First-principles data

- LiBiS₂ (R3̄m, #166): PET-OMat-S (machine-learned potential) volume 21.7 Å³/atom
- anhydrous zinc sulfate (ZnSO₄) (F4̄3m, #216), 4.5 GPa: SevenNet-l3i5 (machine-learned potential) volume 19.1 Å³/atom; vs experiment: ZnSO4 (Pnma) at ambient pressure: volume 11.55 Å³/atom (diffraction)
- TaVWN₃ (Amm2, #38), ε_[001] = -1.2%, uniaxial: r2SCAN meta-GGA volume 9.8 Å³/atom
- BaHg (Pm3̄m, #221): PET-OMat-S (machine-learned potential) volume 37.7 Å³/atom